VTa2NbO8 in Cmmm, -3% biaxial strain in the (010) plane, other dimensions held by PBEsol => total magnetic moment per atom 0.23 μ_B/atom
CoNi2Pd in Cmmm by EAM (force field) => Hill-averaged shear modulus GH 59.42 GPa, modulus of elasticity (Hill average) 158.7 GPa, νH 0.336, longitudinal wave speed cL in a polycrystal 4.981 km/s, S-wave velocity of the polycrystalline material 2.477 km/s, Debye temperature from elastic constants 360.3 K
Ga2AlAs3 in P3m1, -2.4% biaxial strain in the (10-10) plane by PBE => c-axis length 9.728 Å, density 4.695 g/cc, mean nearest-neighbour (NN) spacing 2.453 Å, shortest Ga nearest-neighbour distance 2.454 Å, longest Ga bond length in the first coordination shell 2.489 Å, out-of-plane strain ε⊥ for the (10-10) orientation 1.514 %
La2IrIn8 in P4/mmm, +1.2% biaxial strain in the (001) plane by optB88-vdW => electronic DOS in a window of about ±0.4 eV centered on the Fermi energy 0.457 states/eV per atom, strain energy 2.744 meV/atom, ⟨σ∥⟩ (tension positive) 1.271 GPa
Co5Pd in R32, -2% uniaxial strain along [1-100] by PBEsol => strain averaged over the two transverse directions 0.632 %
GeSi2O6 in C2, +3% biaxial strain in the (001) plane by PBEsol => out-of-plane strain ε⊥ for the (001) orientation -1.130 %
HfMoTe4, freestanding sheet, on the lattice of TiMoTe4 by r2SCAN (remark: doubtful) => electronic DOS in a window of about ±0.2 eV centered on the Fermi energy 0.427 states/eV per atom
β′-AuZn, -3.6% biaxial strain in the (001) plane, other dimensions held by PBEsol => mean nearest-neighbour (NN) spacing 2.646 Å, shortest Zn nearest-neighbour distance 2.646 Å, longest Zn bond length in the first coordination shell 2.646 Å
Fe3Ni3AlSb in Amm2, -1.5% biaxial strain in the (001) plane by PBEsol => total magnetic moment per atom 0.77 μ_B/atom
Ge3S2Se4 in P-3m1 by r2SCAN+D3(BJ) => electronic DOS in a window of about ±0.2 eV centered on the Fermi energy 0.130 states/eV per atom
Hf5C2N3 in R-3m by PBE => atomic volume 12.0 Å3/atom
SnGeSi2O8 in Pm by LDA (remark: doubtful: it includes the strain energy of another functional's geometry) => formation energy -2.48 eV atom⁻¹
Ti2WAl5 in Pmm2, -2% biaxial strain in the (001) plane by PET-OMat-S (machine-learned potential) => strain energy 7.549 meV/atom, ⟨σ∥⟩ (tension positive) -4.098 GPa
MoAl in Cmmm by PBE => electronic DOS in a window of about ±0.2 eV centered on the Fermi energy 0.584 states/eV per atom, Fermi-surface average of vF 6.074 10⁵ m/s, Hill-averaged shear modulus GH 78.09 GPa, modulus of elasticity (Hill average) 204.2 GPa, νH 0.308, longitudinal wave speed cL in a polycrystal 6.500 km/s
Ga2Ge4O11 in P-1 by r2SCAN+rVV10 (remark: doubtful) => hole effective mass mh* harmonically averaged over directions 4.081 mₑ
Ti3GeO8 in Cmmm, +2.4% biaxial strain in the (010) plane by rigid-ion Morse (force field) => strain energy 19.18 meV/atom, ⟨σ∥⟩ (tension positive) 12.00 GPa
Au2BiAsO8 in C2, +2% uniaxial strain along [100] by PBE => longest As bond length in the first coordination shell 1.863 Å, strain averaged over the two transverse directions -1.103 %
gallium monoarsenide in P63/mmc by PBE => formation energy -0.01 eV atom⁻¹ [measured: GaAs (F-43m): formation enthalpy = -71 kJ/mol (298 K)]
face-centered cubic platinum by PBE => atomic volume 15.6 Å3/atom [measured: volume = 15.09 Å³/atom (diffraction)]
Ba2ZrTiO6 in P4/mmm, +3% uniaxial strain along [110] by optB88-vdW => calculated Eg 1.72 eV [measured: unstrained Ba2ZrTiO6 (alloy, Pm-3m): band gap = 3.3 eV (diffuse reflectance)]
KCo2As2 in I4/mmm by r2SCAN => electronic DOS in a window of about ±0.2 eV centered on the Fermi energy 0.428 states/eV per atom
ordered W0.5Mo0.5Se2, freestanding sheet, +0.8% uniaxial strain along a shortest lattice vector by PBEsol => softest optical mode frequency at q = 0 (negative if unstable) 102.7 1/cm
NaGaSSe in R3m by optB88-vdW => electronic DOS in a window of about ±0.2 eV centered on the Fermi energy 1.062 states/eV per atom, Fermi-surface average of vF 2.208 10⁵ m/s
ordered Al0.25Ga0.75P in P-43m, +2.4% biaxial strain in the (001) plane by PET-MAD-S 1.6 (machine-learned potential) => strain energy 8.708 meV/atom, ⟨σ∥⟩ (tension positive) 2.815 GPa
K2TaNbO6 in Fm-3m by PBEsol (remark: without LO-TO splitting) => top zone-centre optical mode 899 1/cm
PdTeSe in P3m1, -1.5% biaxial strain in the (0001) plane by PBE+D3(BJ) => atomic volume 21.2 Å3/atom
ZnSnO2 in P4mm by PBE+D3(BJ) (remark: doubtful) => electron effective mass 0.32 mₑ
InGaAsSb in R3m, -3% biaxial strain in the (0001) plane by PBE+D3(BJ) => atomic volume 28.0 Å3/atom
rutile hafnium(IV) oxide, +0.8% biaxial strain in the (001) plane by PBEsol => static εr 26.9 [measured: unstrained HfO2 (phase not stated): static permittivity = 25 (298 K)]
NbMoCu6 in P-6m2 by PBEsol => atomic volume 12.8 Å3/atom
HgZn3Se4 in Cm, on the lattice of HgZn3S4 by PBEsol (remark: doubtful: the cells may differ in a second way, such as a distortion that only some of them made, so their differences needn't come from the stated change) => hole effective mass mh* harmonically averaged over directions 0.515 mₑ
SrZrSb2 in R-3m by rev-vdW-DF2 => electronic DOS in a window of about ±0.2 eV centered on the Fermi energy 0.241 states/eV per atom, Fermi-surface average of vF 5.995 10⁵ m/s